Computed values

Calculations on the (112) surface of Sr5Ge3 (space group I4/mcm) with r2SCAN (remark: on (112), with the saddle 0.13 eV below the gas) yield a barrier to splitting gaseous H2 in r2SCAN of 0 eV. With r2SCAN, we obtain for Zr3TiCu2 (space group P4mm) a shear modulus of 49 GPa and a Young's modulus of 129 GPa. Calculations on LiLa4NiO8 (space group Cmmm) with r2SCAN yield a formation energy of -3.12 eV/atom. With r2SCAN, we obtain for Ni6Zn5Al (space group P2/m) a shear modulus of 75 GPa and a Young's modulus of 196 GPa. Calculations on the (0001) facet of CaSn₂As₂ (space group #166) with r²SCAN+rVV10 yield a surface energy of 0.34 J/m2. Calculations on SnHPO3 (space group P21/c) with HSE06 yield a calculated band gap of 4.38 eV. As measured, CsCuO (Cmcm) has a volume of 25.60 Å³/atom (diffraction). Calculations on CsCuO (space group Cmcm) with HSE06 yield a volume of 27.0 Å³/atom. Calculations on Cu8Ga7TcO16 (space group P1) with r2SCAN yield a bulk modulus of 106 GPa. With r2SCAN, we obtain for CaFe2O4-type NaRu₂O₄ a shear modulus of 70 GPa and a Young's modulus of 186 GPa. With r2SCAN, we obtain for LiCuIn2Te4 (space group I-4) a bulk modulus of 36 GPa. With r²SCANh, we obtain for Zn₁₂Ge₅O₂₁(SO₃) (space group #1) a volume of 13.0 Å³/atom. Calculations on CoIn₂₄As₇Te₂₄ (space group #1) with r²SCAN+rVV10 (remark: the magnetic order is undecided) yield a magnetic moment of 0.04 μB/atom. With r2SCAN, we obtain for Ni₁₂Pt₂Si₇ (space group #174) a formation energy of -0.54 eV/atom. Calculations on the (0001) facet of Ir₂PbSn₂ (space group #194) with r2SCAN yield a work function of 4.35 eV. Calculations on a neutral O vacancy defect in Sr₃Ru₄O₁₂ (space group #139) with r2SCAN yield a change of the net moment by a vacancy of -1.85 μB. Calculations on CaZnSi2P4 (space group I-4) with r2SCAN yield a volume of 21.1 Å³/atom.